DFT results

vdW-DF3-opt2 run on BiSbTe2Br2 (Pm) finished: mean atomic volume = 33.7 Å³ per atom
r2SCAN run on Co6Zn3Sn2Pb (Immm) finished: mean atomic volume = 13.5 Å³ per atom
r2SCAN run on monoclinic SrTiF5 (C2/c, #15), pressure: 6 GPa finished: mean atomic volume = 12.5 Å³ per atom
r2SCAN run on trigonal Ta2HfMoP4 (P3m1, #156) finished: mean atomic volume = 15.9 Å³ per atom
r2SCAN run on orthorhombic K2CuAs (Cmcm, #63) finished: mean atomic volume = 27.7 Å³ per atom
WC run on TaNb3C4 (Pm-3m) finished: mean atomic volume = 11.1 Å³ per atom
r2SCAN-L run on monoclinic ordered Cd0.75Hg0.25S0.25Se0.75 (Pm, #6) finished: mean atomic volume = 28.6 Å³ per atom
PBEsol run on D019 Ti3Ga (P63/mmc, #194) finished: mean atomic volume = 15.7 Å³ per atom; vs experimental value: volume 16.54 Å³/atom (diffraction)
MACE-MPA-0 (machine-learned potential) run on trigonal InGaBP3 (P3m1, #156), (0001) plane strained biaxially by -1% finished: mean atomic volume = 19.1 Å³ per atom
PBEsol+D3 run on trigonal HgZn2SSe2 (P3m1, #156) finished: mean atomic volume = 23.2 Å³ per atom
PBEsol run on trigonal ordered Mg0.5Hg0.5S (P3m1, #156) finished: mean atomic volume = 24.0 Å³ per atom
PET-MAD-S 1.6 (machine-learned potential) run on tetragonal Mg5PdIn (P4/mmm, #123) finished: mean atomic volume = 21.1 Å³ per atom